Relaxed structures from a DFT study of interstitial Fe in GeSe (Pnma)

They can include metastable forms and reference structures, such as a clean host or a free molecule. Learned potentials proposed many of the starting structures, and made any amorphous part.

A periodic cell (FeGe24Se24, charge +3, net moment 5 μB), relaxed in HSE06:
49
Lattice="0 -3.7969 -9.0978 0 -11.3908 0 -10.9665 0 -4.5489" pbc="T T T"
Ge -9.751 -14.198 -12.981
Se -9.309 -8.489 -11.499
Se -9.348 -12.267 -11.389
Se -9.343 -4.7 -11.366
Ge -6.904 -12.199 -10.781
Ge -6.905 -4.719 -10.757
Ge -6.786 -8.464 -10.69
Ge -1.256 -12.328 -9.615
Se -3.709 -8.608 -9.184
Se -7.176 -10.354 -9.063
Se -7.241 -2.749 -9.137
Se -3.701 -12.46 -9.031
Se -7.143 -6.576 -9.036
Se -3.82 -4.774 -9
Ge -9.631 -6.613 -8.562
Ge -9.668 -10.389 -8.464
Ge -9.556 -2.737 -8.396
Ge -4.06 -10.476 -7.479
Ge -4.075 -6.787 -7.412
Ge -4.084 -2.878 -7.279
Se -1.551 -6.658 -6.87
Se -9.365 -4.674 -6.892
Se -9.269 -12.275 -6.785
Se -9.336 -8.453 -6.846
Se -1.579 -10.519 -6.73
Se -1.591 -2.988 -6.514
Ge -6.752 -12.321 -6.261
Ge -6.844 -8.364 -6.349
Ge -6.826 -4.64 -6.22
Ge -0.533 -8.485 -5.526
Ge -1.398 -4.991 -4.973
Se -7.275 -10.338 -4.696
Ge -0.888 -13.026 -4.592
Se -7.261 -6.551 -4.596
Se -4.089 -12.312 -4.476
Se -3.928 -8.711 -4.464
Se -3.895 -4.927 -4.519
Se -7.178 -2.767 -4.536
Fe -2.325 -10.637 -4.403
Ge -9.689 -2.714 -4.054
Ge -9.722 -6.656 -4.044
Ge -5.232 -10.413 -3.109
Ge -4.344 -2.979 -2.913
Ge -4.149 -6.79 -2.761
Se -1.803 -2.831 -2.387
Se -1.651 -6.765 -2.291
Se -1.443 -10.467 -2.165
Ge -1.253 -4.826 -0.714
Ge -1.363 -1.028 -0.576

A periodic cell (FeGe24Se24, charge +1, net moment 3 μB), relaxed in HSE06:
49
Lattice="0 -3.7969 -9.0978 0 -11.3908 0 -10.9665 0 -4.5489" pbc="T T T"
Ge -9.697 -14.202 -13.105
Ge -9.697 -10.45 -13.114
Se -9.313 -8.506 -11.497
Se -9.265 -4.703 -11.484
Se -9.391 -12.323 -11.38
Ge -6.853 -8.497 -10.822
Ge -6.816 -4.647 -10.802
Ge -7.036 -12.294 -10.583
Ge -1.381 -12.372 -9.588
Ge -1.377 -8.559 -9.602
Ge -1.409 -4.775 -9.586
Se -7.195 -6.592 -9.178
Se -7.275 -10.361 -9.072
Se -3.823 -12.393 -9.002
Se -3.823 -8.611 -9.032
Se -3.855 -4.792 -9.042
Se -7.25 -2.814 -9.033
Ge -9.675 -6.564 -8.599
Ge -9.746 -10.444 -8.516
Ge -9.73 -2.841 -8.435
Ge -4.076 -10.494 -7.324
Ge -4.099 -6.724 -7.341
Ge -4.13 -2.912 -7.344
Se -9.433 -8.478 -6.941
Se -1.582 -6.623 -6.875
Se -9.304 -12.3 -6.814
Se -1.575 -10.511 -6.843
Se -9.279 -4.756 -6.826
Se -1.655 -2.882 -6.762
Ge -6.966 -8.46 -6.476
Ge -6.789 -12.312 -6.281
Ge -6.776 -4.702 -6.258
Ge -0.985 -8.555 -5.313
Ge -1.298 -12.371 -5.095
Ge -1.308 -4.771 -5.11
Se -7.233 -10.315 -4.718
Se -3.507 -8.57 -4.665
Se -7.208 -6.69 -4.642
Se -7.114 -2.809 -4.582
Se -3.779 -12.378 -4.539
Se -3.782 -4.806 -4.543
Ge -9.604 -2.793 -4.096
Fe -5.786 -8.599 -3.513
Ge -4.07 -10.446 -2.937
Ge -4.023 -6.737 -2.922
Ge -4.137 -2.906 -2.863
Se -1.699 -10.466 -2.196
Se -1.651 -6.676 -2.178
Se -1.693 -2.879 -2.185

A periodic cell (FeGe24Se24, net moment 2 μB), relaxed in HSE06 with forces of up to 0.12 eV/Å left:
49
Lattice="0 -3.7969 -9.0978 0 -11.3908 0 -10.9665 0 -4.5489" pbc="T T T"
Ge -9.759 -14.229 -13.138
Se -9.41 -8.526 -11.525
Se -9.382 -4.733 -11.486
Se -9.442 -12.323 -11.444
Ge -6.893 -4.692 -10.866
Ge -6.902 -8.473 -10.845
Ge -7.071 -12.299 -10.735
Ge -1.393 -12.352 -9.655
Ge -1.384 -8.523 -9.617
Ge -1.448 -4.673 -9.648
Se -7.254 -10.403 -9.184
Se -7.227 -6.603 -9.177
Se -3.875 -4.779 -9.083
Se -7.266 -2.804 -9.145
Se -3.843 -12.351 -9.03
Se -3.815 -8.574 -8.98
Ge -9.694 -10.383 -8.464
Ge -9.659 -6.678 -8.498
Ge -9.726 -2.833 -8.463
Ge -4.175 -2.917 -7.414
Ge -4.067 -10.46 -7.317
Ge -4.066 -6.765 -7.162
Se -9.156 -8.527 -6.878
Se -1.551 -6.592 -6.878
Se -9.286 -12.307 -6.828
Se -1.588 -10.524 -6.838
Se -9.258 -4.744 -6.847
Se -1.709 -2.844 -6.766
Ge -6.77 -12.323 -6.249
Ge -6.768 -4.713 -6.24
Ge -6.428 -8.498 -6.086
Ge -0.841 -8.55 -5.377
Ge -1.392 -12.352 -5.064
Ge -1.288 -4.729 -5.128
Se -3.618 -8.407 -4.826
Se -7.244 -10.461 -4.565
Se -3.765 -4.755 -4.566
Se -7.172 -2.82 -4.579
Se -3.855 -12.361 -4.494
Se -7.167 -6.6 -4.509
Ge -9.681 -6.689 -4.11
Ge -9.689 -2.789 -4.127
Fe -5.659 -8.791 -3.608
Ge -4.003 -6.688 -2.967
Ge -4.14 -2.887 -2.869
Ge -4.264 -10.688 -2.579
Se -1.792 -10.383 -2.285
Se -1.62 -6.636 -2.224
Se -1.692 -2.838 -2.193

A periodic cell (FeGe24Se24, charge -1, net moment 1 μB), relaxed in HSE06:
49
Lattice="0 -3.7969 -9.0978 0 -11.3908 0 -10.9665 0 -4.5489" pbc="T T T"
Se -9.423 -12.343 -11.483
Se -9.395 -8.548 -11.536
Se -9.41 -4.741 -11.528
Ge -6.923 -8.524 -10.856
Ge -6.93 -4.726 -10.884
Ge -7.035 -12.307 -10.768
Ge -1.413 -12.363 -9.663
Ge -1.399 -8.504 -9.6
Ge -1.479 -4.632 -9.65
Se -7.286 -10.43 -9.181
Se -7.26 -6.637 -9.201
Se -7.257 -2.827 -9.17
Se -3.873 -12.346 -8.995
Se -3.895 -4.768 -9.044
Se -3.824 -8.553 -8.949
Ge -9.75 -10.394 -8.471
Ge -9.699 -6.711 -8.499
Ge -9.7 -2.855 -8.451
Ge -4.18 -2.905 -7.368
Ge -4.049 -10.458 -7.295
Ge -4.031 -6.734 -7.141
Se -9.211 -8.548 -6.899
Se -1.51 -6.592 -6.88
Se -9.297 -12.317 -6.822
Se -1.552 -10.499 -6.83
Se -9.248 -4.774 -6.836
Se -1.696 -2.833 -6.779
Ge -6.775 -12.315 -6.245
Ge -6.755 -4.755 -6.21
Ge -6.262 -8.52 -6.001
Ge -0.922 -8.534 -5.276
Ge -1.254 -4.724 -5.157
Ge -1.381 -12.336 -5.077
Se -3.523 -8.4 -4.859
Se -3.75 -4.738 -4.57
Se -7.15 -2.827 -4.578
Se -3.863 -12.343 -4.532
Se -7.162 -10.472 -4.539
Se -7.151 -6.636 -4.485
Ge -9.683 -10.425 -4.108
Ge -9.686 -6.696 -4.114
Ge -9.665 -2.826 -4.147
Fe -5.592 -8.625 -3.575
Ge -4.037 -6.712 -3.012
Ge -4.149 -2.859 -2.9
Ge -4.405 -10.646 -2.631
Se -1.879 -10.37 -2.287
Se -1.667 -6.624 -2.191
Se -1.709 -2.82 -2.183

A periodic cell (FeGe24Se24, charge -2), relaxed in HSE06:
49
Lattice="0 -3.7969 -9.0978 0 -11.3908 0 -10.9665 0 -4.5489" pbc="T T T"
Se -9.323 -12.286 -11.564
Se -9.294 -8.529 -11.582
Se -9.357 -4.729 -11.489
Ge -6.874 -12.313 -10.893
Ge -6.85 -8.467 -10.884
Ge -6.886 -4.711 -10.864
Ge -1.349 -12.339 -9.635
Ge -1.397 -4.764 -9.577
Se -7.249 -10.396 -9.232
Se -7.255 -6.624 -9.197
Se -7.237 -2.797 -9.205
Se -3.796 -12.435 -9.097
Se -3.813 -8.6 -9.065
Se -3.853 -4.828 -9.018
Ge -9.749 -6.664 -8.543
Ge -9.717 -2.832 -8.529
Ge -9.641 -10.409 -8.442
Ge -4.096 -10.533 -7.406
Ge -4.068 -6.735 -7.321
Ge -4.054 -2.904 -7.323
Se -9.222 -12.338 -6.844
Se -9.237 -8.497 -6.84
Se -9.265 -4.724 -6.807
Se -1.67 -10.452 -6.666
Se -1.655 -2.834 -6.693
Se -1.638 -6.802 -6.639
Ge -6.782 -4.681 -6.274
Ge -6.703 -12.276 -6.24
Ge -6.663 -8.511 -6.24
Ge -1.362 -4.781 -5.143
Ge -0.908 -12.058 -4.803
Ge -0.937 -8.73 -4.786
Se -4.022 -12.308 -4.555
Se -7.207 -10.406 -4.582
Se -4.081 -8.59 -4.589
Se -7.052 -6.597 -4.589
Se -7.097 -2.797 -4.584
Se -3.821 -4.764 -4.513
Fe -2.47 -10.42 -4.293
Ge -9.554 -6.612 -4.189
Ge -9.693 -10.428 -4.083
Ge -9.611 -2.809 -4.139
Ge -4.45 -10.444 -2.919
Ge -4.221 -6.723 -2.889
Ge -4.187 -2.808 -2.883
Se -1.725 -6.724 -2.3
Se -1.457 -10.476 -2.192
Se -1.687 -2.819 -2.238
Ge -1.363 -4.77 -0.61

A periodic cell (FeGe24Se24, charge -2), relaxed in HSE06 with forces of up to 0.12 eV/Å left:
49
Lattice="0 -3.7969 -9.0978 0 -11.3908 0 -10.9665 0 -4.5489" pbc="T T T"
Se -9.244 -12.301 -11.567
Se -9.205 -8.525 -11.545
Se -9.316 -4.718 -11.482
Ge -6.798 -12.324 -10.872
Ge -6.844 -4.707 -10.862
Ge -6.773 -8.503 -10.787
Ge -1.26 -12.33 -9.618
Ge -1.343 -4.785 -9.575
Se -7.236 -10.418 -9.154
Se -7.207 -2.804 -9.197
Se -7.174 -6.616 -9.135
Se -3.707 -12.41 -9.022
Se -3.773 -8.606 -9.008
Se -3.802 -4.779 -8.988
Ge -9.679 -6.654 -8.591
Ge -9.69 -2.818 -8.574
Ge -9.695 -10.429 -8.461
Ge -4.011 -10.52 -7.319
Ge -4.087 -6.709 -7.319
Ge -4.044 -2.869 -7.272
Se -9.272 -12.364 -6.871
Se -9.286 -8.463 -6.871
Se -9.311 -4.727 -6.867
Se -1.504 -10.456 -6.743
Se -1.644 -6.759 -6.589
Se -1.625 -2.828 -6.597
Ge -6.727 -12.274 -6.308
Ge -6.737 -8.505 -6.333
Ge -6.82 -4.67 -6.334
Ge -0.913 -12.188 -4.96
Ge -1.368 -4.785 -5.006
Ge -0.974 -8.713 -4.919
Se -7.257 -10.4 -4.668
Se -7.055 -6.585 -4.653
Se -4.153 -12.337 -4.596
Se -4.141 -8.58 -4.584
Se -7.129 -2.794 -4.631
Se -3.857 -4.76 -4.521
Fe -2.556 -10.493 -4.204
Ge -9.524 -6.604 -4.163
Ge -9.719 -10.423 -4.066
Ge -9.609 -2.819 -4.103
Ge -4.736 -10.448 -2.951
Ge -4.251 -6.717 -2.89
Ge -4.28 -2.809 -2.91
Se -1.746 -6.717 -2.278
Se -1.772 -2.807 -2.254
Se -1.393 -10.484 -2.106
Ge -1.352 -4.739 -0.658

A periodic cell (FeGe24Se24, charge +4, net moment 4 μB), relaxed in HSE06 with forces of up to 0.12 eV/Å left:
49
Lattice="0 -3.7969 -9.0978 0 -11.3908 0 -10.9665 0 -4.5489" pbc="T T T"
Ge -9.676 -14.208 -13.008
Se -9.296 -8.501 -11.533
Se -9.301 -12.288 -11.399
Se -9.267 -4.711 -11.406
Ge -6.858 -12.209 -10.784
Ge -6.782 -8.461 -10.686
Ge -6.845 -4.702 -10.722
Ge -1.284 -12.307 -9.62
Ge -1.413 -4.834 -9.628
Se -7.197 -10.369 -9.079
Se -3.771 -8.583 -9.12
Se -7.236 -2.738 -9.122
Se -7.157 -6.582 -9.042
Se -3.71 -12.438 -8.919
Se -3.85 -4.777 -8.907
Ge -9.655 -6.607 -8.577
Ge -9.677 -10.405 -8.484
Ge -9.55 -2.74 -8.363
Ge -4.042 -10.45 -7.401
Ge -4.095 -6.784 -7.334
Ge -4.056 -2.878 -7.186
Se -9.372 -8.474 -6.871
Se -1.556 -6.642 -6.907
Se -9.381 -4.687 -6.886
Se -9.301 -12.258 -6.772
Se -1.544 -10.504 -6.79
Se -1.557 -2.991 -6.491
Ge -6.863 -8.359 -6.397
Ge -6.765 -12.294 -6.32
Ge -6.832 -4.649 -6.281
Ge -0.536 -8.456 -5.554
Ge -1.387 -5.01 -4.979
Se -7.213 -10.328 -4.723
Se -7.258 -6.556 -4.642
Se -7.133 -2.762 -4.592
Ge -0.894 -13.074 -4.531
Se -4.03 -12.297 -4.54
Se -3.835 -8.714 -4.502
Se -3.905 -4.929 -4.538
Fe -2.158 -10.661 -4.435
Ge -9.705 -6.693 -4.05
Ge -9.624 -2.72 -4.085
Ge -5.134 -10.431 -3.154
Ge -4.419 -2.961 -2.983
Ge -4.195 -6.817 -2.818
Se -1.704 -6.737 -2.253
Se -1.869 -2.825 -2.339
Se -1.782 -10.466 -2.061
Ge -1.33 -4.808 -0.666

A periodic cell (FeGe24Se24, charge +2), relaxed in HSE06 with forces of up to 0.11 eV/Å left:
49
Lattice="0 -3.7969 -9.0978 0 -11.3908 0 -10.9665 0 -4.5489" pbc="T T T"
Se -9.421 -8.524 -11.563
Se -9.327 -4.702 -11.518
Se -9.476 -12.366 -11.381
Ge -6.924 -8.506 -10.888
Ge -6.879 -4.687 -10.89
Ge -7.115 -12.312 -10.728
Ge -1.442 -12.381 -9.565
Ge -1.435 -8.559 -9.613
Ge -1.466 -4.734 -9.591
Se -7.222 -10.404 -9.179
Se -7.195 -6.616 -9.241
Se -3.898 -4.782 -9.06
Se -7.193 -2.8 -9.148
Se -3.875 -12.399 -8.984
Se -3.869 -8.598 -9.027
Ge -9.615 -6.582 -8.56
Ge -9.65 -10.479 -8.485
Ge -9.62 -2.832 -8.37
Ge -4.227 -2.918 -7.367
Ge -4.105 -10.481 -7.322
Ge -4.101 -6.718 -7.329
Se -1.596 -10.553 -6.868
Se -9.31 -8.503 -6.93
Se -1.559 -6.568 -6.908
Se -9.129 -12.283 -6.765
Se -9.161 -4.774 -6.796
Se -1.788 -2.873 -6.669
Ge -6.837 -8.47 -6.37
Ge -6.587 -12.286 -6.114
Ge -6.639 -4.736 -6.126
Ge -0.743 -8.538 -5.499
Ge -1.353 -4.782 -5.069
Ge -1.402 -12.334 -5.044
Se -3.678 -8.544 -4.91
Se -7.117 -10.24 -4.567
Se -7.141 -6.776 -4.498
Se -7.103 -2.826 -4.496
Se -3.916 -12.325 -4.427
Se -3.856 -4.822 -4.431
Ge -9.634 -2.752 -4.176
Ge -9.644 -10.401 -4.059
Ge -9.696 -6.749 -4.05
Fe -5.687 -8.549 -3.444
Ge -4.055 -10.259 -3.092
Ge -4.025 -6.862 -3.059
Ge -4.178 -2.895 -2.696
Se -1.791 -10.419 -2.236
Se -1.757 -6.716 -2.18
Se -1.708 -2.856 -2.172

A periodic cell (FeGe24Se24, charge +2, net moment 2 μB), relaxed in HSE06 with forces of up to 0.10 eV/Å left:
49
Lattice="0 -3.7969 -9.0978 0 -11.3908 0 -10.9665 0 -4.5489" pbc="T T T"
Se -9.385 -8.504 -11.53
Se -9.282 -4.686 -11.491
Se -9.473 -12.326 -11.399
Ge -6.825 -4.65 -10.854
Ge -6.885 -8.49 -10.85
Ge -7.161 -12.272 -10.632
Ge -1.393 -12.4 -9.552
Ge -1.392 -8.567 -9.589
Ge -1.398 -4.783 -9.557
Se -7.164 -6.591 -9.207
Se -7.246 -10.362 -9.111
Se -7.217 -2.788 -9.105
Se -3.828 -12.409 -8.986
Se -3.833 -8.611 -9.021
Se -3.849 -4.807 -9.017
Ge -9.61 -6.562 -8.57
Ge -9.698 -10.461 -8.452
Ge -9.68 -2.811 -8.396
Ge -4.083 -10.49 -7.315
Ge -4.099 -6.736 -7.322
Ge -4.159 -2.923 -7.339
Se -9.351 -8.472 -6.903
Se -1.559 -6.608 -6.865
Se -9.182 -12.286 -6.761
Se -1.578 -10.542 -6.84
Se -9.211 -4.738 -6.819
Se -1.697 -2.891 -6.71
Ge -6.889 -8.445 -6.393
Ge -6.699 -4.69 -6.178
Ge -6.639 -12.289 -6.149
Ge -0.718 -8.553 -5.46
Ge -1.337 -12.366 -5.056
Ge -1.295 -4.788 -5.078
Se -3.594 -8.623 -4.703
Se -7.146 -10.266 -4.591
Se -7.191 -6.671 -4.569
Se -3.83 -12.398 -4.481
Se -3.791 -4.825 -4.482
Se -7.105 -2.81 -4.503
Ge -9.715 -6.674 -4.064
Ge -9.628 -2.736 -4.136
Ge -9.661 -10.407 -4.038
Fe -5.685 -8.53 -3.402
Ge -3.975 -6.798 -2.992
Ge -4.035 -10.445 -2.929
Ge -4.132 -2.921 -2.771
Se -1.681 -10.481 -2.176
Se -1.687 -6.708 -2.154
Se -1.675 -2.883 -2.161

A periodic cell (FeGe24Se24, charge +2, net moment 4 μB), relaxed in HSE06 with forces of up to 0.10 eV/Å left:
49
Lattice="0 -3.7969 -9.0978 0 -11.3908 0 -10.9665 0 -4.5489" pbc="T T T"
Ge -9.701 -14.216 -13.106
Ge -9.745 -10.469 -13.131
Se -9.382 -8.502 -11.518
Se -9.296 -4.709 -11.478
Se -9.461 -12.324 -11.373
Ge -6.886 -8.484 -10.834
Ge -6.838 -4.652 -10.841
Ge -7.137 -12.289 -10.593
Ge -1.349 -8.555 -9.57
Ge -1.369 -12.389 -9.543
Ge -1.379 -4.802 -9.544
Se -7.181 -6.583 -9.193
Se -7.278 -10.359 -9.094
Se -3.808 -8.624 -9.052
Se -7.247 -2.804 -9.067
Se -3.822 -12.395 -9.01
Se -3.844 -4.808 -9.037
Ge -9.637 -6.555 -8.564
Ge -9.74 -10.454 -8.471
Ge -9.719 -2.823 -8.403
Ge -4.146 -2.918 -7.36
Ge -4.079 -10.487 -7.33
Ge -4.103 -6.742 -7.347
Se -9.402 -8.483 -6.912
Se -1.576 -6.618 -6.88
Se -9.243 -12.296 -6.777
Se -1.576 -10.529 -6.834
Se -9.211 -4.739 -6.812
Se -1.685 -2.881 -6.742
Ge -6.947 -8.458 -6.435
Ge -6.709 -12.31 -6.213
Ge -6.708 -4.677 -6.189
Ge -0.744 -8.548 -5.434
Ge -1.307 -12.374 -5.075
Ge -1.284 -4.778 -5.109
Se -7.215 -10.306 -4.671
Se -3.498 -8.61 -4.587
Se -7.226 -6.672 -4.603
Se -3.79 -12.394 -4.487
Se -3.755 -4.815 -4.484
Se -7.109 -2.797 -4.522
Ge -9.633 -2.754 -4.127
Fe -5.672 -8.515 -3.534
Ge -3.99 -10.505 -2.864
Ge -3.928 -6.685 -2.847
Ge -4.109 -2.92 -2.802
Se -1.632 -10.49 -2.159
Se -1.657 -2.885 -2.157
Se -1.59 -6.684 -2.143

A periodic cell (FeGe24Se24), relaxed in HSE06 with forces of up to 0.10 eV/Å left:
49
Lattice="0 -3.7969 -9.0978 0 -11.3908 0 -10.9665 0 -4.5489" pbc="T T T"
Se -9.447 -8.523 -11.591
Se -9.36 -4.717 -11.571
Se -9.446 -12.347 -11.488
Ge -6.947 -8.49 -10.874
Ge -6.851 -4.689 -10.907
Ge -7.068 -12.274 -10.818
Ge -1.422 -12.418 -9.679
Ge -1.558 -4.579 -9.69
Ge -1.478 -8.49 -9.62
Se -7.26 -10.417 -9.223
Se -7.247 -6.632 -9.213
Se -7.2 -2.79 -9.223
Se -3.956 -4.791 -9.058
Se -3.868 -12.397 -9.015
Se -3.88 -8.568 -8.939
Ge -9.63 -6.689 -8.487
Ge -9.681 -10.461 -8.402
Ge -9.634 -2.792 -8.391
Ge -4.222 -2.939 -7.399
Ge -4.06 -10.489 -7.311
Ge -4.061 -6.773 -7.108
Se -1.58 -10.582 -6.872
Se -9.162 -8.547 -6.873
Se -1.526 -6.604 -6.886
Se -9.071 -12.305 -6.771
Se -9.18 -4.754 -6.836
Se -1.784 -2.881 -6.709
Ge -6.668 -4.75 -6.173
Ge -6.383 -12.33 -6.06
Ge -6.422 -8.46 -6.09
Ge -0.718 -8.582 -5.456
Ge -1.316 -4.775 -5.101
Ge -1.515 -12.356 -5.041
Se -3.693 -8.541 -4.997
Se -7.03 -10.346 -4.49
Se -3.824 -4.812 -4.503
Se -7.101 -2.861 -4.509
Se -3.985 -12.305 -4.418
Se -7.13 -6.673 -4.447
Ge -9.652 -2.735 -4.236
Ge -9.604 -10.422 -4.131
Ge -9.689 -6.737 -4.138
Fe -5.634 -8.516 -3.538
Ge -3.994 -6.896 -3.158
Ge -4.2 -2.867 -2.809
Ge -4.55 -10.36 -2.481
Se -1.955 -10.331 -2.345
Se -1.771 -6.669 -2.19
Se -1.736 -2.807 -2.194

A periodic cell (FeGe24Se24, net moment 2 μB), relaxed in HSE06 with forces of up to 0.15 eV/Å left:
49
Lattice="0 -3.7969 -9.0978 0 -11.3908 0 -10.9665 0 -4.5489" pbc="T T T"
Ge -9.752 -14.227 -13.081
Se -9.253 -8.532 -11.483
Se -9.306 -4.739 -11.479
Se -9.379 -12.343 -11.382
Ge -6.783 -8.508 -10.85
Ge -6.813 -4.696 -10.812
Ge -6.982 -12.351 -10.675
Ge -1.411 -12.359 -9.666
Ge -1.399 -4.658 -9.677
Ge -1.387 -8.522 -9.623
Se -7.149 -6.632 -9.167
Se -7.202 -10.413 -9.15
Se -7.217 -2.846 -9.072
Se -3.827 -12.354 -8.977
Se -3.808 -8.564 -8.966
Se -3.806 -4.754 -9.033
Ge -9.69 -10.448 -8.585
Ge -9.63 -6.619 -8.621
Ge -9.708 -2.874 -8.481
Ge -4.059 -10.467 -7.281
Ge -4.093 -2.902 -7.335
Ge -4.044 -6.685 -7.216
Se -9.346 -8.518 -6.959
Se -9.322 -12.321 -6.88
Se -9.256 -4.789 -6.862
Se -1.576 -10.474 -6.772
Se -1.528 -6.624 -6.831
Se -1.623 -2.834 -6.746
Ge -6.879 -8.52 -6.384
Ge -6.816 -12.334 -6.322
Ge -6.757 -4.73 -6.273
Ge -1.226 -8.556 -5.125
Ge -1.275 -4.744 -5.119
Ge -1.356 -12.332 -5.039
Se -3.694 -8.328 -4.862
Se -7.268 -10.395 -4.701
Se -7.126 -6.714 -4.599
Se -3.771 -4.709 -4.574
Se -7.143 -2.82 -4.615
Se -3.841 -12.338 -4.537
Ge -9.623 -2.842 -4.078
Ge -9.622 -6.667 -4.008
Fe -5.616 -8.759 -3.506
Ge -4.055 -6.628 -2.963
Ge -4.145 -2.838 -2.892
Ge -4.361 -10.728 -2.587
Se -1.852 -10.372 -2.283
Se -1.675 -6.636 -2.228
Se -1.696 -2.83 -2.202

A periodic cell (FeGe24Se24, charge -1, net moment 3 μB), relaxed in HSE06:
49
Lattice="0 -3.7969 -9.0978 0 -11.3908 0 -10.9665 0 -4.5489" pbc="T T T"
Ge -9.809 -14.306 -13.087
Se -9.405 -8.583 -11.603
Se -9.509 -12.313 -11.49
Se -9.524 -4.838 -11.388
Ge -7.035 -4.712 -10.953
Ge -7.136 -12.297 -10.777
Ge -6.904 -8.509 -10.801
Ge -1.457 -4.71 -9.663
Ge -1.377 -12.289 -9.6
Ge -1.403 -8.482 -9.615
Se -3.96 -4.644 -9.427
Se -7.307 -10.426 -9.178
Se -7.244 -6.62 -9.155
Se -7.332 -2.814 -9.206
Se -3.846 -12.3 -9.005
Se -3.842 -8.457 -9.024
Ge -9.762 -2.829 -8.48
Ge -9.766 -10.364 -8.381
Ge -9.637 -6.77 -8.446
Ge -4.201 -2.975 -7.5
Ge -4.041 -10.338 -7.349
Ge -4.119 -6.514 -7.259
Se -9.316 -4.744 -6.864
Se -9.348 -12.325 -6.783
Se -1.572 -10.496 -6.843
Se -9.056 -8.572 -6.826
Se -1.612 -6.657 -6.799
Se -1.746 -2.902 -6.811
Ge -6.837 -4.673 -6.25
Ge -6.853 -12.244 -6.151
Ge -5.752 -8.343 -6.078
Ge -0.543 -8.571 -5.454
Ge -1.383 -12.376 -5.14
Ge -1.303 -4.787 -5.123
Se -3.604 -8.452 -4.594
Se -7.067 -6.53 -4.552
Se -3.784 -4.791 -4.567
Se -7.211 -2.812 -4.563
Se -3.818 -12.363 -4.479
Se -7.346 -10.574 -4.365
Ge -9.572 -6.803 -4.268
Ge -9.732 -2.81 -4.134
Fe -5.708 -8.917 -3.602
Ge -4.123 -2.906 -2.89
Ge -4.103 -6.64 -2.84
Ge -4.143 -10.681 -2.519
Se -1.664 -10.354 -2.244
Se -1.667 -6.604 -2.179
Se -1.667 -2.854 -2.249

A periodic cell (FeGe24Se24, charge +1, net moment 1 μB), relaxed in HSE06:
49
Lattice="0 -3.7969 -9.0978 0 -11.3908 0 -10.9665 0 -4.5489" pbc="T T T"
Se -9.334 -8.497 -11.51
Se -9.298 -4.69 -11.494
Se -9.48 -12.31 -11.419
Ge -6.887 -8.483 -10.88
Ge -6.847 -4.634 -10.835
Ge -7.136 -12.296 -10.684
Ge -1.399 -12.386 -9.609
Ge -1.386 -8.56 -9.594
Ge -1.42 -4.756 -9.609
Se -7.192 -6.581 -9.217
Se -7.258 -10.374 -9.146
Se -3.854 -4.781 -9.086
Se -7.249 -2.789 -9.084
Se -3.838 -12.398 -9.029
Se -3.828 -8.62 -9.015
Ge -9.646 -6.57 -8.574
Ge -9.704 -10.443 -8.501
Ge -9.697 -2.819 -8.397
Ge -4.184 -2.917 -7.396
Ge -4.082 -10.515 -7.327
Ge -4.103 -6.726 -7.331
Se -9.354 -8.485 -6.916
Se -1.592 -6.622 -6.878
Se -9.238 -12.274 -6.776
Se -1.588 -10.542 -6.835
Se -9.233 -4.746 -6.814
Se -1.716 -2.886 -6.754
Ge -6.877 -8.446 -6.381
Ge -6.724 -12.277 -6.209
Ge -6.735 -4.71 -6.193
Ge -1.08 -8.579 -5.27
Ge -1.333 -12.388 -5.084
Ge -1.313 -4.775 -5.124
Se -3.624 -8.547 -4.871
Se -7.151 -10.276 -4.612
Se -7.138 -6.689 -4.556
Se -3.823 -12.4 -4.493
Se -3.799 -4.812 -4.496
Se -7.115 -2.8 -4.538
Ge -9.655 -6.629 -4.054
Ge -9.613 -2.782 -4.104
Ge -9.655 -10.396 -4.042
Fe -5.638 -8.65 -3.364
Ge -3.994 -6.812 -3.018
Ge -4.111 -10.465 -2.912
Ge -4.145 -2.925 -2.798
Se -1.729 -10.441 -2.258
Se -1.669 -6.688 -2.197
Se -1.684 -2.885 -2.178

A periodic cell (FeGe24Se24, charge +1, net moment 3 μB), relaxed in HSE06 with forces of up to 0.12 eV/Å left:
49
Lattice="0 -3.7969 -9.0978 0 -11.3908 0 -10.9665 0 -4.5489" pbc="T T T"
Ge -9.7 -14.2 -13.112
Se -9.296 -8.5 -11.497
Se -9.281 -4.698 -11.487
Se -9.441 -12.313 -11.383
Ge -6.846 -8.491 -10.819
Ge -6.836 -4.629 -10.801
Ge -7.11 -12.292 -10.571
Ge -1.379 -12.371 -9.596
Ge -1.368 -8.569 -9.613
Ge -1.388 -4.771 -9.609
Se -7.188 -6.583 -9.178
Se -7.293 -10.351 -9.066
Se -3.837 -4.792 -9.088
Se -3.824 -12.396 -9.024
Se -3.821 -8.615 -9.045
Se -7.286 -2.813 -9.024
Ge -9.663 -6.56 -8.578
Ge -9.767 -10.433 -8.494
Ge -9.751 -2.841 -8.392
Ge -4.103 -6.714 -7.372
Ge -4.14 -2.926 -7.387
Ge -4.09 -10.5 -7.341
Se -9.423 -8.471 -6.916
Se -1.592 -6.631 -6.888
Se -9.315 -12.291 -6.783
Se -1.587 -10.519 -6.846
Se -9.255 -4.762 -6.796
Se -1.672 -2.88 -6.78
Ge -6.95 -8.457 -6.453
Ge -6.787 -12.296 -6.272
Ge -6.743 -4.709 -6.223
Ge -1.046 -8.569 -5.291
Ge -1.296 -12.377 -5.111
Ge -1.303 -4.775 -5.14
Se -7.22 -10.309 -4.692
Se -3.548 -8.551 -4.727
Se -7.157 -6.701 -4.603
Se -7.096 -2.797 -4.568
Se -3.779 -12.4 -4.537
Se -3.78 -4.803 -4.531
Ge -9.585 -2.798 -4.097
Ge -9.652 -6.63 -4.03
Fe -5.747 -8.663 -3.427
Ge -4.058 -10.447 -2.962
Ge -4.013 -6.746 -2.936
Ge -4.128 -2.916 -2.846
Se -1.693 -10.446 -2.226
Se -1.641 -6.69 -2.204
Se -1.67 -2.883 -2.195
